BiVO2(SeO3)2 (space group P21/c, No. 14); r²SCANh; theoretical band gap E_g: 3.4 eV
orthorhombic diruthenium trisilicide; HSEsol; theoretical band gap E_g: 1.1 eV [lab value: band gap = 1.08 eV (orthorhombic, single crystal, from intrinsic conduction, high-temperature resistivity)]
TlInP2Se6 (space group P-1, No. 2), cell and ions relaxed in r2SCAN+rVV10; G0W0 from HSE06; theoretical band gap E_g: 2.6 eV
orthorhombic palladium disulfide, cell and ions relaxed in r2SCAN+rVV10; GLLB-SC; theoretical band gap E_g: 0.3 eV [lab value: band gap = 0.7 eV]